How well do first-principles methods describe Na2S (Fm-3m)?

Density. Calculations give 1.986 g/cm³ with DFT-LDA. Measurements give 1.856 g/cm³ (cubic, 287 K), 1.86 g/cm³ (298 K), 1.9 g/cm³ and 1.85 g/cm³ (288 to 298 K).

Formation energy. Calculations give -1.159 eV/atom with DFT-LDA and -1.188 eV/atom with MACE-MPA-0+D3(BJ) (machine-learned potential). Measurements give -365 kJ/mol, or -1.26 eV/atom (formation enthalpy, 298 K, thermochemical tables), -372 kJ/mol, or -1.29 eV/atom (formation enthalpy, cubic, 298 K), -89.8 kcal/mol, or -1.3 eV/atom (formation enthalpy, 291 K) and -373.2 kJ/mol, or -1.289 eV/atom (formation enthalpy, 298 K).

Lattice constant a. Calculations give 6.386 Å with DFT-LDA. Experiment gives 6.547 Å (anti-fluorite), 6.53 Å (fluorite, X-ray diffraction), 6.539 Å (antifluorite) and 6.526 Å (antifluorite).